First-principles data

* CaCuIn [P6̄2m]: DFT (PBEsol) volume 21.4 Å³/atom
* 2H-Au: EAM (force field) volume 16.8 Å³/atom; vs observed: volume 17.77 Å³/atom (diffraction)
* Ba₅SnS₆ [C2/m]: DFT (PBEsol) volume 30.4 Å³/atom
* KSn2Se2S2 [P1]: PET-MAD-S 1.6 (machine-learned potential) volume 31.6 Å³/atom